Computed values

With DD-r2SCANH with spin-orbit coupling, we obtain for Mg4ZnSe5 (R3m) a calculated energy gap of 3.71 eV.
With HSE, we obtain for cadmium thiogermanate (Cc) a calculated energy gap of 2.45 eV. In the lab, it shows a band gap of 2.52 eV.
Calculations on alpha-lanthanum metaborate with an optimally tuned hybrid with spin-orbit coupling yield a calculated energy gap of 9.03 eV.
With HSE, we obtain for SrPbGeO5 (C2/c) a calculated energy gap of 2.82 eV.
Calculations on CaSnN₂ (Pna2₁) with HSE yield a calculated energy gap of 2.53 eV. As measured, CaSnN2 (R-3m) has a band gap of 2.3 eV (UV-vis diffuse reflectance).
Calculations on SrCa₁₅Ge₁₆N₃₂ (I4̄) with r2SCANh yield a calculated energy gap of 4.07 eV.
Calculations on skippenite (Bi2TeSe2) (R-3m) with vdW-DF-cx yield a calculated energy gap of 0.53 eV. Experiment gives Bi2TeSe2 (alloy, R-3m) a band gap of 0.25 eV (ARPES at 10-80 K).
Calculations on CaZr₄S₈ (R3̄m) with r2SCAN+rVV10 yield a calculated energy gap of 0.00 eV.
With HSE, we obtain for cubic perovskite CsCaBr3 (Pm-3m) a calculated energy gap of 5.72 eV.
Calculations on δ-yttrium(III) sulfide with DD-r2SCANH with spin-orbit coupling yield a calculated energy gap of 2.84 eV. In the lab, Y2S3 (P21/m) shows a band gap of 2.58 eV (monoclinic).
With r²SCAN, we obtain for Mg₂Zn₃ (Cmce) a calculated energy gap of 0.00 eV.
With G0W0 with spin-orbit coupling, we obtain for RbV₃O₈ (P2₁/m) a calculated energy gap of 3.65 eV.
With r²SCAN, we obtain for barium triselenide (P4̄2₁m) a calculated energy gap of 1.32 eV. Measurements on it find a band gap of 1.6 eV (powder, optical absorption edge).
With r²SCAN, we obtain for La₂₇Pt₁₇Si (P1) a calculated energy gap of 0.00 eV.
With HSE, we obtain for witherite (barium carbonate) a calculated energy gap of 6.27 eV.
With r²SCAN, we obtain for Zr₃CBi (Pnma) a calculated energy gap of 0.00 eV.
With r²SCAN, we obtain for Nd₃ErO₆ (R3̄) (remark: 4f levels left out) a calculated energy gap of 4.54 eV.
With HSE, we obtain for HgCdTeSe (I2₁2₁2₁) a calculated energy gap of 0.64 eV.
With HSE, we obtain for In₇AlP₈ (F4̄3m) a calculated energy gap of 1.70 eV.
With HSE, we obtain for wurtzite-derived Zn₃MoN₄ a calculated energy gap of 3.28 eV.
With HSE, we obtain for VFeH (Pmma) a calculated energy gap of 0.00 eV.
With DD-r2SCANH with spin-orbit coupling, we obtain for thallium indium disulfide-III (P6₃/mmc) a calculated energy gap of 1.02 eV. Experimentally, TlInS2 (C2/c) has a band gap of 2.2 eV (indirect).
Calculations on cadmium orthosilicate (Fddd) with DD-RSH-CAM with spin-orbit coupling yield a calculated energy gap of 4.66 eV.
With r2SCAN+rVV10, we obtain for MnSi₂Te₄ (R3̄m) a calculated energy gap of 0.00 eV.
With HSE, we obtain for Sc7WB24O48 (P1) a calculated energy gap of 3.18 eV.
With r²SCAN, we obtain for brookite (titanium dioxide) a calculated energy gap of 2.73 eV. Experimentally, it has a band gap of 3.2 eV (brookite, direct).
With r²SCAN, we obtain for Mg₁₄GaAl (P6̄m2) a calculated energy gap of 0.00 eV.
With DD-r2SCANH with spin-orbit coupling, we obtain for KAg₂SbS₄ (I4̄2m) a calculated energy gap of 1.81 eV.
Calculations on KGaTe₂ (I4̄2d) with G0W0 with spin-orbit coupling yield a calculated energy gap of 2.42 eV.
With r²SCAN, we obtain for AlIrO4 (P21/c) a calculated energy gap of 0.00 eV.
With HSE, we obtain for KNa₂GdBr₆ (R3) a calculated energy gap of 5.55 eV.
Calculations on magnesium cyanamide (R3̄m) with HSE yield a calculated energy gap of 5.15 eV.